monoclinic Pd₂Au₃Cu₂Si₃ [P2/m]; RPBE; V/N 16.4 Å3/atom
InAlGa2As4 [P-42m]; PET-OMat-S (machine-learned potential); V/N 25.1 Å3/atom
WMo3SeS5Te2 [Pm]; PBE+D3(BJ); V/N 19.5 Å3/atom
HP3-silicon disulfide; DFT-r2SCAN; V/N 22.4 Å3/atom; vs lab value: volume 21.34 Å³/atom (diffraction)